Calculated properties

formula & space group & system & functional & remark & result & measured \\
\hline
TbTl & Pm$\bar{3}$m & - & DFT-PBEsol & - & smallest principal value of the phonon-limited resistivity tensor at room temperature 35.02 uOhm cm; ratio of the largest to the smallest principal resistivity 1.00; resistivity due to phonon scattering at 77 K, calculated with Ziman's formula 7.93 uOhm cm; temperature coefficient of resistivity (TCR) due to electron-phonon scattering at room temperature 0.34 % per K; Drude transport lifetime τ$_{tr}$ at room temperature 8.6 fs; plasma frequency (PBEsol) 4.02 eV & - \\
CsNb$_{2}$O$_{5}$F & Cc & - & DFT-r2SCAN & - & electronic dielectric permittivity ε$_{el}$ (r2SCAN meta-GGA) 4.17 & - \\
LuSeCl & Pmmn & - & r2SCAN+D4 & - & static ε$_{r}$ 10.5 & - \\
BaAg$_{2}$Se$_{2}$ & I4/mmm & - & r2SCAN+rVV10 & - & electron DOS mass 0.17 m₀; lightest principal electron mass 0.14 m₀; heaviest principal electron mass 0.21 m₀; CB to CB+1 separation ΔE at the CBM k-point 0.34 eV; valence-band DOS effective mass 2.69 m₀; smallest principal effective mass of holes 0.60 m₀ & - \\
Li$_{3}$AgSe$_{2}$ & Ibam & - & a calculation of effective masses (r2SCAN on HSE06's structure, without spin-orbit coupling) & - & smallest principal effective mass of holes 0.53 m₀; hole effective mass in the heaviest direction 0.93 m₀; splitting between the top two valence bands at the VBM 0.24 eV; closest approach in energy of the next band to the lowest conduction band in the vicinity of the CBM 0.04 eV; smallest energy separation to the next band among states near the valence band maximum 0.18 eV & - \\
La2ThIn & P4/mmm & - & phonons alone in r2SCAN, at 300 K & - & electron λ$_{mfp}$(300 K) 1.4 nm & - \\
β-VO(PO4) & Pnma & temperature: 300 & DFT-r2SCAN & - & κ$_{L}$ along the highest-κ direction at room temperature (r2SCAN, BTE) 6.59 W/(m·K); direction-averaged phonon thermal conductivity of the isotopically pure crystal at room temperature from the Boltzmann transport equation with r2SCAN 4.57 W/(m·K); τ$_{4ph}$⁻¹/τ$_{tot}$⁻¹ for heat-carrying modes (r2SCAN-BTE, T = 300 K) 23 %; phonon MFP at 50% of cumulative κ$_{L}$ at room temperature from the Boltzmann transport equation with r2SCAN 8.1 nm & - \\
KMnCl3 & Pm-3m & - & r2SCAN+U+rVV10, averaged at 300 K & - & average hole effective mass 2.50 m₀ & - \\
CaCdSbBr & P-3m1 & - & a calculation of effective masses (r2SCAN on HSE06+D3's structure, without spin-orbit coupling) & - & smallest principal effective mass of holes 0.42 m₀; splitting between the top two valence bands at the VBM 0.00 eV; closest approach in energy of the next band to the lowest conduction band in the vicinity of the CBM 0.43 eV; smallest energy separation to the next band among states near the valence band maximum 0.00 eV & - \\
RhVSe$_{4}$ & P$\bar{4}$2m & - & DFT-PBEsol & - & theoretical energy band gap 0.00 eV & - \\
ScOBr & Pmmn & - & an optimally tuned hybrid (PBE-based) & - & tuned short-range exact-exchange admixture 46.4 %; Wannier spread Ω of the orbital used for tuning 1.73 Å² & - \\
CaInSe$_{2}$ & P4/nmm & wavelength: 633, thickness: 10 & PBEsol, from the optical spectrum & - & plasma frequency ω$_{p}$ of the free electrons 4.27 eV & - \\
Na6HCl3 & P4mm & - & r2SCAN+rVV10 & - & density ρ 1.73 g/cm³; formation energy ΔE$_{cp}$ relative to the most competing phases 73 meV per atom; cohesive energy E$_{c}$ 2.59 eV atom⁻¹; DOS at E$_{F}$ 0.16 per eV per atom & - \\
Cs$_{2}$PbClF$_{3}$ & I4mm & - & DFT-PBEsol & - & formation energy per atom -2.34 eV atom⁻¹ & - \\
α-Ga$_{2}$O$_{3}$ & - & - & DFT-r2SCAN & - & formation energy ΔE$_{cp}$ relative to the most competing phases 18 meV per atom & - \\
antifluorite Be2B & Fm-3m & - & time-dependent LDA & - & main peak position of the TDDFT energy-loss function 20.1 eV & - \\
L10 TiHg & - & - & DFT-PBEsol & the magnetic order is undecided & total magnetic moment per atom 0.28 μ_B/atom & - \\
AgI & P63/mmc & - & r2SCAN+D4 & - & atomic volume 31.5 Å³/atom & AgI (P6mm): volume 34.45 Å³/atom (diffraction) \\
ScOs$_{2}$Sb & Fm$\bar{3}$m & - & r2SCAN+rVV10 & - & atomic volume 16.1 Å³/atom & - \\
Ac2Zr3O9 & Pmma & - & PBE0 & - & theoretical band gap with SOC 5.92 eV; density ρ 6.91 g/cm³ & - \\
Ba2YbNbO6 & Fm-3m & - & DFT-r2SCAN & - & atomic volume 14.8 Å³/atom & - \\
Na$_{2}$MgSi$_{5}$O$_{12}$ & P2/c & - & DFT-r2SCAN & - & total magnetic moment per atom 0.00 μ_B/atom & - \\
V$_{2}$O$_{5}$ & P2$_{1}$2$_{1}$2$_{1}$ & - & DFT-r2SCAN & - & total magnetic moment per atom 0.00 μ_B/atom & - \\
Mg5Ga2Pb & I4/mcm & - & PBEsol, at 300 K with vibrations & - & finite-temperature volume V at room temperature (DFT-PBEsol, vibrations included) 22.14 Å³/atom & - \\